First-principles data

TiPI (P3m1), at 1 GPa by r²SCAN+rVV10+SOC -> volume 24 Å³/atom
ScSe (P-3m1), +2% biaxial strain in the (0001) plane, other dimensions held by LDA -> computed band gap 0.0 eV
Cu₃Cd (Pmmm) by GGA-PBEsol -> formation energy 0.0 eV/atom
AuBiS2 (P3m1) by GGA-PBEsol -> mean distance to the nearest neighbour 2.575 Å, lattice constant c 6.920 Å, mean distance from the S site to its first shell of neighbours 2.615 Å
HfSnS₂Se₂ (P3m1) by GW (G0W0 from LDA) -> computed band gap 1.2 eV
TlReS₄ (I4₁/amd), at 2 gigapascals by GGA-PBE -> volume 28 Å³/atom
Ge2Sb2Te5 (Cm), +3% uniaxial strain along [001], other dimensions held by GGA-PBE -> mean distance to the nearest neighbour 2.849 Å, shortest distance from Ge to its first shell of neighbours 2.733 Å, longest distance from Ge to its first shell of neighbours 3.520 Å
Cu₆MgO₄ (P6₃mc) by MACE-MPA-0 (machine-learned potential) (remark: without LO-TO splitting) -> highest zone-center phonon 534 cm-1
Mg₃MnO₄ (C2/m), -0.75% strain applied along the [001] axis by rigid-ion Morse (force field) -> energy relative to the unstrained cell 0.409 meV/atom, uniaxial stress, positive in tension -1.776 GPa
LiNaO (P4/nmm), (001) biaxial strain, ε = -2.4% by GGA-PBEsol -> volume 10 Å³/atom
SnCd₂S₃ (I4/mmm) by PET-OMAD-S (machine-learned potential) -> lowest optical phonon at the zone centre (negative if imaginary) 45.32 cm⁻¹
LuScSi₂O₇ (C2) by GGA-PBE -> lattice constant a 6.663 Å, lattice constant b 8.715 Å, lattice constant c 4.740 Å, density 4.794 g/cm³, mean distance to the nearest neighbour 1.735 Å, β of the conventional cell 102.3 °
K₂TeOF₄ (Cmcm), at 20 gigapascals by SCAN -> computed band gap 4.6 eV
TiSiO₄ (C2), uniaxial [001] strain of +4.5%, laterally clamped by MACE-MPA-0 (machine-learned potential) -> energy relative to the unstrained cell 10.60 meV/atom, uniaxial stress, positive in tension 4.124 GPa
ScCu₂InO₄ (C2/m) by WC (remark: doubtful) -> hole mass (harmonic mean over directions) 3.277 m_e
NaYS₂ (R-3m) by GGA-PBEsol -> formation energy -1.9 eV/atom
CuGaS₂ (R-3m), (0001) biaxial strain, ε = +3% by SevenNet-l3i5 (machine-learned potential) -> volume 16 Å³/atom [observed: unstrained CuGaS2 (I-42d): volume 18.72 Å³/atom (diffraction)]
ThIr5 (P6/mmm) by r²SCAN (remark: doubtful: it includes the strain energy of another functional's geometry) -> formation energy -0.5 eV/atom
Rb3K3Ag2O2 (Pmmm) by r²SCAN (remark: doubtful) -> electron effective mass 0.36 m_e
WSSe (R3m), at 1 gigapascals by GFN1-xTB (tight binding) -> volume 17 Å³/atom
ZrSn2S6 (C2/m), -0.75% biaxial strain in the (001) plane by rev-vdW-DF2 -> electron effective mass 0.71 m_e
Sn₂HfZrO₆ (P4/mmm) by LAK (remark: doubtful) -> hole mass (harmonic mean over directions) 0.436 m_e
GePN₃ (Amm2) by GGA-PBEsol -> computed smallest direct gap 0.965 eV
NiCo₃Si₄ (R3) by GGA-PBE -> formation energy -0.6 eV/atom
Si₂GeO₆ (C2), (001) biaxial strain, ε = +1.5% by GGA-PBE -> energy relative to the unstrained cell 1.290 meV/atom, mean in-plane stress, positive in tension 1.102 GPa
InBiPBr, isolated sheet, at the lattice parameters of InBiPCl by HSE06 -> computed band gap 0.0 eV
Li₃PS₄ (I-42m), at 5 gigapascals by GGA-PBEsol -> electron effective mass 0.51 m_e
AgBeP (P4/nmm) by PET-OMat-S (machine-learned potential) (remark: doubtful: the cell is unstable against strain in DFT) -> elastic constant C11 136.4 GPa, elastic constant C12 47.87 GPa, elastic constant C13 47.57 GPa, elastic constant C33 126.5 GPa, elastic constant C44 21.01 GPa
Ge₂NCl, isolated sheet, +2% equibiaxial in-plane strain by LDA -> computed band gap 0.8 eV
Ge₅Sn (I-4m2) by LDA -> density of states within about 0.2 eV of the Fermi level 0.044 states/eV per atom
LiBGeO4 (I-4), +2.4% biaxial strain in the (001) plane, other dimensions held by r²SCAN+D3(BJ) -> electron effective mass 0.57 m_e
SrF₂ (Pnma) by GGA-PBEsol -> computed smallest direct gap 7.150 eV